Simulation summary

Compound, Symmetry, Case, Method, Remark, Result, observed
Y2TeSe, "R3m, rhombohedral", -, DFT (LDA), -, density of states within about 0.2 eV of the Fermi energy 0.216 states/eV per atom, -
ScAgTe2, "P-42_1m, tetragonal", -, DFT-HSE06, -, ΔE_f -1.0 eV per atom, -
BaPtZn, "P6_3/mmc, hexagonal", +2% [11-20] uniaxial strain, r2SCAN+D3(BJ), -, "density of states within about 0.2 eV of the Fermi energy 0.417 states/eV per atom; E(ε) − E(0) 1.485 meV/atom; σ (uniaxial, tension positive) 1.000 GPa", -
WMo3C4, P-6m2, -, DFT-r2SCAN, -, volume per atom 10 Å³ per atom, -
In4S4TeSe, "Imm2, orthorhombic", -, DFT-PBEsol, -, ΔE_f -0.5 eV per atom, -
Si2Ge3C, "Imm2, orthorhombic", under 20 GPa pressure, LAK, -, volume per atom 16 Å³ per atom, -
PbFeO3, Pm-3m, -, DFT-PBEsol, -, theoretical band gap 0.0 eV, -
Mn2CoGa, "P4mm, tetragonal", -, DFT-r2SCAN, -, ΔE_f -0.1 eV per atom, -
AuGaS2, R-3m, -, DD-r2SCANH, -, theoretical min. direct gap 2.520 eV, -
Ta2Mo, "P4/nmm, tetragonal", -, DFT-HSE06, -, density of states within about 0.2 eV of the Fermi energy 0.742 states/eV per atom; Voigt–Reuss–Hill shear modulus 91.82 GPa; Young's modulus E in the Hill approximation 242.7 GPa; c11 374.6 GPa; c12 162.8 GPa; c13 159.4 GPa, -
Ti5VAl2C4, "P3m1, trigonal", -, DFT-PBEsol, without LO-TO splitting, highest Γ-point phonon frequency 681 1/cm, -
Zr2Se, "P6_3/mmc, hexagonal", (11-20) plane strained biaxially by +1%, DFT (LDA), -, density of states within about 0.2 eV of the Fermi energy 0.531 states/eV per atom; E(ε) − E(0) 2.885 meV/atom; mean biaxial stress (tension positive) 2.180 GPa, -
IrNi2Ge4, "R-3m, rhombohedral", -, DFT-r2SCAN, without LO-TO splitting, highest Γ-point phonon frequency 248 1/cm, -
ScSi, Pnma, -, DFT-r2SCAN, -, density of states within about 0.2 eV of the Fermi energy 0.459 states/eV per atom, -
CaNi2Si, "Pmmn, orthorhombic", -, DFT-PBEsol, -, volume per atom 17 Å³ per atom, CaNi2Si (P63/mmc): volume = 17.16 Å³/atom (diffraction)
MgZrTeO6, P312, +2% biaxial strain in the (11-20) plane, PET-MAD-S 1.6+D3(BJ) (machine-learned potential), -, E(ε) − E(0) 5.524 meV/atom; mean biaxial stress (tension positive) 3.459 GPa, -
CdZn4Te5, "P3m1, trigonal", (0001) plane strained biaxially by -1%, DFT (LDA), -, theoretical band gap 0.7 eV, -
SnAs2Se2Te2, R3m, on the lattice of SnSb2Se2Te2, rVV10, -, mean nearest-neighbor separation 2.909 angstrom; As-site bond distance averaged over the first neighbor shell 2.904 angstrom, -
chalcopyrite ZnSnP2, I-42d, at 3 GPa, DFT-HSE06, -, theoretical min. direct gap 1.923 eV, ZnSnP2 (I-42d) at ambient pressure: band gap = 1.45 eV (298 K)
B5N4As, "I-4, tetragonal", -, TASK, doubtful, electron band mass 0.34 mₑ, -
In2SnTe4S, "P1, triclinic", -, DFT-HSE06, doubtful: it includes the strain energy of another functional's geometry, ΔE_f -0.3 eV per atom, -
CuAg, Fd-3m, -, rSCAN, doubtful: it includes the strain energy of another functional's geometry, ΔE_f 0.1 eV per atom, -
Ca2AgY, P4mm, -, mBEEF, -, volume per atom 33 Å³ per atom, -
SrTi2Pt2, I4/mmm, -, PET-OMat-S (machine-learned potential), -, lowest zone-center optical phonon frequency (negative if imaginary) 107.8 1/cm, -
Zr2Au3, "P4/nmm, tetragonal", -, DFT-HSE06, -, lowest zone-center optical phonon frequency (negative if imaginary) 45.23 1/cm, -
L12 FePd3, -, under 2.5 GPa pressure, DFT-PBEsol, -, volume per atom 14 Å³ per atom, -
SrRuIrS6, "P312, trigonal", -, PBEsol+SOC, -, density of states within about 0.2 eV of the Fermi energy 0.553 states/eV per atom, -
CsSrBiBr6, P312, -, DFT-r2SCAN, -, lowest zone-center optical phonon frequency (negative if imaginary) 13.64 1/cm; average high-frequency dielectric constant 2.892; long-wavelength index of refraction (isotropic average) 1.701; birefringence Δn (n_e − n_o) -0.093, -
Bi4Te3O4, "Amm2, orthorhombic", -, SCAN+rVV10, doubtful: it includes the strain energy of another functional's geometry, ΔE_f -0.7 eV per atom, -
Sc6SiGeC2, "Fm-3m, cubic", (001) plane strained biaxially by +0.8%, DFT-PBEsol, -, volume per atom 17 Å³ per atom, -
Al3BN2Sb2, "Cm, monoclinic", -, DFT-PBEsol, -, density of states within about 0.2 eV of the Fermi energy 0.235 states/eV per atom, -
Na2LiOCl, "P4/mmm, tetragonal", -, DFT-PBEsol, -, theoretical band gap 3.0 eV, -